Computed values

According to r2SCAN meta-GGA, tetragonal barium silver oxide (Ba₂AgO₄) (No. 139) (remark: doubtful) has a 300 K lattice-scattering resistivity along c of 8041 uOhm cm. At the r2SCAN meta-GGA level, epsilon-In₂S₃ (remark: doubtful) shows an average high-frequency dielectric constant of 7.882 and an isotropically averaged refractive index n(λ → ∞) of 2.808. In experiments on In2S3 (I41/amd), the electronic permittivity is 6.5. In experiments on In2S3 (γ, P-3m1), the refractive index is 2.84 (300 K, Sb-doped). According to HSE06 hybrid DFT, tetragonal tantalum titanium carbide (Ta₂TiC₃) (No. 129) has a formation enthalpy of -0.87 eV per atom. At the HSE06 hybrid DFT level, BaVO2H (P4/mmm) shows a magnetic moment per atom of 0.40 Bohr magnetons per atom. At the r2SCAN meta-GGA level, beta-cristobalite-type GeO₂ (No. 122) (ε_[001] = +2.4%, uniaxial) shows a theoretical direct gap Eg,dir of 4.652 eV. As measured, unstrained GeO2 (rutile, P42/mnm) has a band gap of 4.68 eV. At the DFT-LDA level, trigonal InAl₅P₄Sb₂ (No. 156) shows a formation enthalpy of -0.35 eV per atom. At the HSE06+D3(BJ) level, trigonal Hf₂SnS₂Se₄ (No. 156) (remark: doubtful: it includes the strain energy of another functional's geometry) shows a formation enthalpy of -1.24 eV per atom. According to PET-MAD-S 1.6 (machine-learned potential), trigonal thallium cadmium rhodium fluoride (TlCdRhF₆) (No. 149) has a polycrystalline shear modulus in the Voigt-Reuss-Hill approximation of 9.40 GPa, a VRH-averaged elastic modulus E of 25.87 GPa, an elastic constant C11 of 57.76 GPa, an elastic constant C12 of 40.50 GPa, an elastic constant C13 of 25.03 GPa and an elastic constant C33 of 35.18 GPa. According to SevenNet-l3i5 (machine-learned potential), KB2SbO6 (R-3) has an average volume per atom of 13.0 A^3/atom. As measured, KB2SbO6 (Cc) has a volume of 12.15 Å³/atom (293 K, diffraction). According to HSE06+D3(BJ), rhombohedral Bi₃SbSe₂Te₄ (No. 160) (ε_[11̄00] = -1.5%, uniaxial) has a theoretical band-gap energy of 0.64 eV. At the PET-OMAD-S (machine-learned potential) level, cubic MgCaScIn intermetallic (No. 216) shows an average volume per atom of 24.5 A^3/atom. At the DFT-LDA level, orthorhombic Zr₄AsP (No. 74) (remark: doubtful: it includes the strain energy of another functional's geometry) shows a formation enthalpy of -1.02 eV per atom. According to BLYP, BaY (P-6m2) has a mean density of states in a window of roughly ±0.2 eV centred on EF of 1.922 states/eV per atom, a mean Fermi speed of 2.060 10⁵ m/s, an unscreened plasma energy averaged over polarisation directions of 2.817 eV, an in-plane Drude plasma frequency of 2.952 eV, a bare c-axis plasma frequency ωp,c of 2.528 eV and a product of resistivity and electron mean free path, averaged over directions of 16.49 10⁻¹⁶ Ω m². At the r2SCAN meta-GGA level, trigonal Hg₃Zn₅S₅Se₃ (No. 156) (remark: without LO-TO splitting) shows an ω_max(Γ) of 331 cm-1. At the mBEEF level, trigonal HfZr₃Ge₂N₂ (No. 156) (using the HfZr₃Sn₂N₂ cell parameters) (remark: doubtful: the cell isn't fully relaxed) shows a mean density of states in a window of roughly ±0.2 eV centred on EF of 0.414 states/eV per atom. At the HSE06 hybrid DFT level, orthorhombic GeCu₂O₄ (No. 70) (+2% biaxial strain parallel to (110), zero out-of-plane strain) (remark: without LO-TO splitting) shows an ω_max(Γ) of 792 cm-1.